DFT results

KTaO3 (Pm-3m) by HSE06 => volume 12.7 Å³/atom; vs experiment: volume = 12.69 Å³/atom (298 K, diffraction)
BH4Na2 (P21/m) by r2SCAN => volume 14.1 Å³/atom